First-principles data

CSi3 (P3m1, no. 156), uniaxial strain ε = -2.4% along [0001]
functional: DFT-PBEsol
mean transverse strain: 1.046 %

Ga4N3P (P3m1)
functional: DFT (LDA)
formation energy: -0.51 eV/atom

FeCoMnNi (Pmmm), on the lattice of FeCoPtNi
functional: WC
magnetic moment: 1.67 μB/atom
measured: unstrained FeCoMnNi (fcc, Fm-3m): saturation moment per atom 0.19 μB (as-cast, not at 0 K)

CsP4F13 (I-4, no. 82)
functional: DFT-PBEsol
remark: doubtful
electron effective mass: 6.33 m_e

WAl (Imma, no. 74)
functional: DFT-PBEsol
volume: 15.2 Å³/atom

Ba3IrMn2O9 (R3m)
functional: RPBE
magnetic moment: 0.06 μB/atom

Cu2O (Pn-3m), +2.4% biaxial strain in the (111) plane
functional: DFT-PBEsol
lattice constant a: 4.254 Å
density: 6.191 g/cm³
mean distance to the nearest neighbour: 1.842 Å
shortest distance from O to its first shell of neighbours: 1.839 Å
longest distance from O to its first shell of neighbours: 1.846 Å
strain normal to the (111) plane: -4.561 %
measured: unstrained Cu2O (Pn-3m): density 6.14 g/cm³ (298 K); unstrained Cu2O (cubic, Pn-3m): a = 4.26 Å

KLiSe (P4/nmm, no. 129)
functional: DFT-PBE
calculated band gap: 2.56 eV

CdTi4P4S (I4/mmm, no. 139)
functional: MACE-MPA-0 (machine-learned potential)
elastic constant C44: 8.36 GPa

Cu2InGaO4 (P-3m1)
functional: SevenNet-l3i5 (machine-learned potential)
bulk modulus: 140 GPa

WMoSe6 (Pmma, no. 51)
functional: DFT-PBEsol
remark: doubtful: it relaxed to a cell whose proportions differ from the given one's by over 8%
formation energy: 0.25 eV/atom

CdSnSb2 (R3m, no. 160), biaxially strained by -1.5% in the (0001) plane
functional: SevenNet-l3i5 (machine-learned potential)
volume: 35.9 Å³/atom

IrPd7Ge2Si6 (Pm)
functional: PET-OMat-S (machine-learned potential)
volume: 15.4 Å³/atom

La5YO9 (P3m1), +1.2% biaxial strain in the (0001) plane
functional: MACE-MPA-0+D3(BJ) (machine-learned potential)
volume: 15.8 Å³/atom

IrNi3Sn4 (R3m, no. 160)
functional: RPBE
density of states within about 0.2 eV of the Fermi level: 0.521 states/eV per atom

Pb4C3Ge (Amm2, no. 38)
functional: DFT-r2SCAN
density of states within about 0.2 eV of the Fermi level: 0.168 states/eV per atom

Zr3Co3Ge2Si (P-6, no. 174)
functional: DFT-PBEsol
density: 7.773 g/cm³
mean distance to the nearest neighbour: 2.517 Å
lattice constant a: 6.314 Å
lattice constant c: 3.860 Å
mean distance from the Zr site to its 7 nearest neighbours: 2.739 Å

NiAl (R-3m, no. 166), uniaxial strain ε = -0.8% along [1-100]
functional: MEAM (force field)
volume: 12.8 Å³/atom
measured: unstrained NiAl (Pm-3m): volume 11.96 Å³/atom (diffraction)

MnNbI6 (P-31m, no. 162)
functional: rev-vdW-DF2
formation energy: -0.76 eV/atom

Li2VNbO6 (Amm2, no. 38)
functional: AM05
remark: doubtful
electron effective mass: 5.02 m_e

Hf4CN3 (C2/m, no. 12), ordered, space group C2/m, 42% unlike pairs
functional: DFT-PBEsol
formation energy: -1.79 eV/atom

Fe5SbO8 (C2)
functional: PBE+U
lattice constant a: 10.61 Å
lattice constant b: 6.151 Å
lattice constant c: 6.230 Å
β of the conventional cell: 123.9 °

PbSiSe3 (R3m, no. 160), biaxially strained by +0.8% in the (0001) plane
functional: rev-vdW-DF2
strain normal to the (0001) plane: -2.152 %

InN (F-43m, no. 216)
functional: AM05
volume: 15.9 Å³/atom
measured: InN (P63mc): volume 15.39 Å³/atom (diffraction)